{"compound": "LuTiSi2O7", "space_group": "#15", "method": "HSE06 hybrid DFT", "calculated band-gap energy [eV]": 2.90}
{"compound": "CdP2SnS6", "space_group": "#148", "system": "ordered R-3 structure with 100% unlike-atom pairs", "method": "SCAN", "remark": "doubtful: it includes the strain energy of another functional's geometry", "configurational energy (R3 ordering taken as zero) [meV/atom]": 0.591}
{"compound": "CdIn4As4S", "space_group": "#160", "system": "+1.5% equibiaxial strain in (10-10)", "method": "DFT-LDA", "mean atomic volume [A^3/atom]": 27.5}
{"compound": "ZrGeSi2O8", "space_group": "#10", "method": "PBE0@PBE", "calculated band-gap energy [eV]": 4.17}
{"compound": "Zr2VRu3Si3", "space_group": "Amm2", "system": "+1.2% biaxial strain in the (001) plane", "method": "MACE-MPA-0 (machine-learned potential)", "elastic strain energy [meV/atom]": 4.087, "average in-plane stress (tensile positive) [GPa]": 3.498}
{"compound": "SrLa", "space_group": "#221", "method": "DFT-LDA", "mean atomic volume [A^3/atom]": 39.7}
{"compound": "CdGe2I6", "space_group": "#164", "system": "+3% equibiaxial strain in (0001)", "method": "rev-vdW-DF2", "electron effective mass m* [m₀]": 0.29}
{"compound": "hcp copper", "space_group": "#194", "system": "+1.6% equibiaxial strain in (0001)", "method": "DFT (PBEsol)", "electronic density of states near the Fermi level (within about 0.2 eV) [states/eV per atom]": 0.320, "average Fermi velocity [10⁵ m/s]": 9.987, "elastic strain energy [meV/atom]": 5.049}
{"compound": "MgZnO2", "space_group": "#123", "method": "HSE06@PBE", "calculated band-gap energy [eV]": 3.72, "measured": "MgZnO2 (alloy, P63mc): band gap 4.5 eV (film)"}
{"compound": "zirconium(IV) carbide (ZrC)", "space_group": "#225", "system": "lattice parameters set to NbC values", "method": "DFT (PBEsol)", "average nearest-neighbor distance ⟨d_NN⟩ [Å]": 2.224, "mean bond length between the Zr site and its 6 nearest neighbours [Å]": 2.224}
{"compound": "SrMn2As2", "space_group": "P-3m1", "system": "spins ferromagnetic", "method": "HSE03", "magnetization M [μB per atom]": 1.77}
{"compound": "hexagonal lanthanum oxysulphide", "space_group": "#164", "system": "+1.2% equibiaxial strain in (10-10)", "method": "DFT (PBEsol)", "lattice constant c [Å]": 6.954, "crystal density [g/cm3]": 5.838, "average nearest-neighbor distance ⟨d_NN⟩ [Å]": 2.519, "shortest S nearest-neighbour distance [Å]": 3.013, "maximum first-shell bond length around sulfur [Å]": 3.040, "out-of-plane strain normal to (10-10) [%]": -1.062, "measured": "unstrained La2O2S (P-3m1): density 5.73 g/cm³; unstrained La2O2S (hexagonal, P-3m1): a = 4.051, c = 6.943 Å"}
{"compound": "C14 MgZn2", "method": "DFT (PBEsol)", "ΔE_f [eV per atom]": -0.14, "measured": "formation enthalpy -32.7 kJ/mol, or -0.113 eV/atom (MgZn2 type (C14), 298 K)"}
{"compound": "TiSiO4", "space_group": "Cmmm", "system": "on the lattice of SnSiO4", "method": "r2SCAN meta-GGA", "electron effective mass m* [m₀]": 0.90}
{"compound": "ScCu2PS2", "space_group": "#139", "method": "MACE-MPA-0 (machine-learned potential)", "ΔE_f [eV per atom]": -0.51}
{"compound": "titanium(IV) oxide(B)", "space_group": "#12", "system": "+0.8% equibiaxial strain in (001)", "method": "revPBE", "calculated band-gap energy [eV]": 2.69, "measured": "TiO2 (TiO2 (B), C2/m): band gap 3.0 eV (n-type)"}
{"compound": "Zn4HfSiO8", "space_group": "#82", "method": "DFT (PBEsol)", "remark": "doubtful", "direction-averaged hole mass m_h (harmonic mean) [m₀]": 3.537}
{"compound": "Hf2TiS3Se3", "space_group": "#156", "method": "PET-OMAD-S+D3(BJ) (machine-learned potential)", "lowest Γ-point phonon frequency excluding acoustic modes (imaginary reported as negative) [cm^-1]": 27.78}
{"compound": "InGa2AsSb2", "space_group": "#119", "method": "r2SCAN meta-GGA", "c44 [GPa]": 38.53, "Poisson's ratio (Voigt–Reuss–Hill average)": 0.260, "theoretical Vickers hardness (H_v, empirical model) [GPa]": 4.744, "longitudinal sound speed in the polycrystalline material [km/s]": 4.182, "v_t (polycrystal) [km/s]": 2.381, "Debye temperature Θ_D from the average sound velocity [K]": 257.7}
{"compound": "PbSn4Se5", "space_group": "#139", "method": "DFT (PBEsol)", "mean atomic volume [A^3/atom]": 26.7}
{"compound": "Pb4SSeTe2", "space_group": "#25", "system": "-0.8% equibiaxial strain in (010)", "method": "PET-OMAD-S (machine-learned potential)", "mean atomic volume [A^3/atom]": 29.8}
{"compound": "W2Se3Te", "space_group": "#156", "method": "PBE+D3(BJ)", "lattice parameter a [Å]": 3.333, "lattice constant c [Å]": 13.03, "crystal density [g/cm3]": 9.699, "average nearest-neighbor distance ⟨d_NN⟩ [Å]": 2.570, "shortest Se nearest-neighbour distance [Å]": 2.537, "maximum first-shell bond length around selenium [Å]": 2.547}
{"compound": "Zr3GeO8", "space_group": "#47", "system": "uniaxial strain ∥ [010]: +3%, transverse dimensions constant", "method": "PET-MAD-S 1.6+D3(BJ) (machine-learned potential)", "elastic strain energy [meV/atom]": 13.73, "longitudinal stress in uniaxial tension (+) or compression (−) [GPa]": 11.71}
{"compound": "wurtzite GaN", "space_group": "P63mc", "method": "DFT-LDA", "Debye temperature Θ_D from the average sound velocity [K]": 615.9, "measured": "Debye temperature 600 K (wurtzite)"}